| compound | symmetry | case | experimental value | method | result |
|---|---|---|---|---|---|
| beta-InSe | P63/mmc | -2% uniaxial strain along [0001] | unstrained InSe (P63/mmc): band gap 1.34 eV (12 K, photoluminescence) | evGW@r2SCAN | calculated smallest direct gap 1.332 eV |
| Al4Se4TeS | Pmm2, no. 25 | (100) plane strained biaxially by +1.5% | - | DFT-PBEsol | calculated band gap 2.27 eV |
| ordered W0.5Mo0.5Te2 | Amm2, no. 38 | - | - | r2SCAN+rVV10 | calculated band gap 1.04 eV |
| RuB | P-6m2 | -1.6% uniaxial strain along [11-20] | - | DFT-r2SCAN | volume 10.0 Å³ per atom |